Computed values

Formula	Space group	Theory	Remark	Formation energy [eV per atom]	measured
VCr2O3F3	Pmn21, #31	PBE+U	-	-2.67	-
Be2ScN2Cl	P-6m2	DFT (PBE)	-	-1.11	-
CuGaI4	P2/m, #10	PET-OMAD-S+D3(BJ) (machine-learned potential)	-	-0.59	-
TaNb2Sb3	Cm, #8	DFT (r2SCAN)	-	-0.15	-
TaReS2Se2	P-6m2, #187	PBE+D3(BJ)	-	-0.58	-
In3Al3P4As2	Cm, #8	DFT (PBEsol)	-	-0.34	-
Al4Sb3Bi	P-4m2, #115	DFT (PBE)	-	-0.10	-
GePbC2	P3m1, #156	DFT (r2SCAN)	doubtful: it includes the strain energy of another functional's geometry	1.26	-
AuCuNiSn	Pmn21, #31	DFT-LDA	-	-0.06	-
Sc2Al3In3O12	R3, #146	LAK	doubtful: it includes the strain energy of another functional's geometry	-2.88	-
HgZnSe2	P3m1, #156	DFT (PBE)	-	-0.44	-
Y2Bi2SbCl	P3m1, #156	optB88-vdW	doubtful: it includes the strain energy of another functional's geometry	-0.69	-
NbSiP	P4/nmm, #129	PET-OMat-S (machine-learned potential)	-	-0.68	-
LaMn2Si2	I4/mmm	DFT (PBEsol)	-	-0.57	-
Ge2Bi2Te5	Cm, #8	DFT (PBEsol)	doubtful: it includes the strain energy of another functional's geometry	-0.08	Ge2Bi2Te5 (P-3m1): formation enthalpy -210 kJ/mol (powder, 298 K, EMF of concentration cells)
Si3C2Ge	P3m1	PET-OMat-S (machine-learned potential)	-	0.19	-
Al2PAs	Pmn21, #31	DFT (PBEsol)	-	-0.50	-
PtCoAl4	P4/mmm, #123	MACE-MPA-0 (machine-learned potential)	-	-0.55	-
Ga3AsSb2	P3m1	DFT (PBE)	-	-0.20	-
MnCoNi6	Pmm2	DFT (PBEsol)	-	-0.02	-
MgCd3Zn4O8	P3m1, #156	MACE-MPA-0 (machine-learned potential)	-	-1.52	-
RuCo2PtSi8	P4/mmm, #123	SCAN	doubtful: it includes the strain energy of another functional's geometry	-0.43	-
TiWN2	Pmm2, #25	DFT-LDA	-	-1.47	-
CdZnSn2O6	R3, #146	DFT (PBEsol)	doubtful: it includes the strain energy of another functional's geometry	-1.55	-
Pb3Sn2Se5	C2/m	DFT (PBEsol)	-	-0.49	-
HfTi2N3	C2/m, #12	PET-OMat-S (machine-learned potential)	-	-1.78	-
Sr2HfNbO6	P4/mmm, #123	DFT (PBEsol)	-	-3.16	-
NaTaSe3	R3c, #161	MACE-MPA-0+D3(BJ) (machine-learned potential)	-	-0.73	-
LiSbS2	P-3m1, #164	DFT (PBE)	-	-0.63	-
LiScO2	P-6m2	DFT (PBE)	-	-2.92	-
PdCoSi2	Pmn21, #31	MACE-MPA-0 (machine-learned potential)	-	-0.50	-
HfZr2TiO8	Amm2, #38	SevenNet-l3i5 (machine-learned potential)	-	-3.22	-